Simulation summary

According to optB86b-vdW, rock salt KBr (Fm-3m, #225) has a volume per atom of 35 A^3/atom. Measurements on it find a volume of 35.69 Å³/atom (diffraction).

According to revPBE+D3, monoclinic La2MgTiO6 (P2_1/c, #14) has an a of 5.547 angstrom, a cell parameter along the b axis of 5.592 angstrom, a unit-cell edge length c of 9.610 angstrom and a β angle of 125.17 deg. Experiment gives it a = 5.564 Å (powder XRD, on the paper's own axes).

At the B3LYP level, Er2CdS4 (Fd-3m) shows a volume per atom of 26 A^3/atom. As measured, it has a volume of 24.42 Å³/atom (diffraction).

At the DFT-HSE06 level, RhSb3 (Im-3) shows an a of 9.263 angstrom. As measured, it has a = 9.232 Å (CoAs3 type).

According to BEEF-vdW, monoclinic Ga4SnS7 (Pc, #7) has a calculated band gap of 2.3 eV. In the lab, it shows a band gap of 3.1 eV (monoclinic).

At the PBE0 level, inverse spinel CuFe2O4 (Imma, #74) shows a volume per atom of 11 A^3/atom.

At the CAM-B3LYP level, wurtzite CdSe (P6_3mc, #186) (on the r2SCAN+rVV10 structure) shows a calculated band gap of 3.9 eV. When it is measured, the band gap is 1.7 eV (300 K).

At the optB88-vdW level, monoclinic Pb7O4(BO3)Br3 (C2/c, #15) shows an E_form of -1.4 eV atom⁻¹.

At the G₀W₀@HSE06 level, orthorhombic Sr2SnS3F2 (Pnma, #62) (on the r2SCAN structure) shows a calculated smallest direct gap of 4.18 eV.

At the BEEF-vdW level, alpha-K2Hg3Sn2S8 shows an a of 20.139 angstrom, a cell parameter along the b axis of 10.216 angstrom and a unit-cell edge length c of 8.821 angstrom. Experiment gives K2Hg3Sn2S8 (Aea2) a = 19.563, b = 9.853, c = 8.467 Å (single crystal, single-crystal X-ray diffraction, on the paper's own axes).

At the BEEF-vdW level, rock salt TbN shows a volume per atom of 15 A^3/atom. Measurements on it find a volume of 15.01 Å³/atom (diffraction).

According to r2SCAN+rVV10, hexagonal Ta4AlC3 (P6_3/mmc, #194) has an E_form of -0.7 eV atom⁻¹.

At the DFT-r2SCAN level, cubic Sc2O3 (Ia-3) (on the r2SCAN+D4 structure) shows an ε∞ of 4.26. In experiments on it, the electronic permittivity is 4 (square of refractive index).

According to DFT-PBEsol, β-FeB has a bulk modulus B0 of 318 GPa. When it is measured, the bulk modulus is 248 GPa (powder, X-ray diffraction in a diamond anvil cell to 24 GPa).

According to RPBE, zinc blende AlP has a highest Γ phonon frequency (with NAC) of 477 cm⁻¹ and a LO(Γ) frequency of 477 cm⁻¹. As measured, AlP (F-43m) has a zone-centre LO phonon of 15.03 THz.

According to PBE0, Pd2HfGa (Fm-3m) has an a of 6.385 angstrom.